## ZrAgIn [P63/mmc]
HSE06 results
bulk modulus: 102 GPa

## K3FrBr4 [Cmmm]
HSE06 results
calculated band gap: 5.2 eV

## CuCsSe [Cmcm]
HSE06 results
calculated band gap: 2.5 eV

## AlCuTi [Immm]
PBEsol results
density of states within about 0.2 eV of the Fermi level: 0.941 states/eV per atom
Drude plasma energy (mean over directions): 3.942 eV
resistivity times mean free path, ρλ (mean over directions): 10.13 10⁻¹⁶ Ω m²

## CuTa2 [P21/m]
PBEsol results
volume: 16 Å³ per atom

## Sn2GeSiO8 [C2/m]
mTASK results
electron effective mass: 0.28 electron masses

## Cd2Zn2SeS3 [P1]
PET-OMAD-S+D3(BJ) (machine-learned potential) results
volume: 21 Å³ per atom

## CsAcSeS [P2/m]
r2SCAN results
formation energy: -2.1 eV per atom

## Ba4AsCl5 [Immm]
r2SCAN results
volume: 37 Å³ per atom

## Rh2BaGeAs [I4mm], -1.5% biaxial strain in the (001) plane
r2SCAN results
lowest optical phonon at the zone centre (negative if imaginary): 80.15 cm⁻¹

## Y2C electride [R-3m], -1.6% biaxial strain in the (0001) plane
PBEsol results
volume: 22 Å³ per atom
lab value: unstrained Y2C (R-3m): volume 22.71 Å³/atom (diffraction)

## Na2CuAs [Cmcm]
r2SCANh results
volume: 21 Å³ per atom

## GeSi5 [I-4m2], -1% uniaxial strain along [110]
HSE06 results
calculated band gap: 1.0 eV

## ZrHfBa2Si2O10 [P-1]
OFR2 results
electron effective mass: 1.09 electron masses

## HfPdGeSi [Pmn21]
vdW-DF-C09 results
remark: doubtful: it includes the strain energy of another functional's geometry
formation energy: -0.4 eV per atom

## NiGaF6 [R-3]
WC results
magnetic moment: 0.1 μB per atom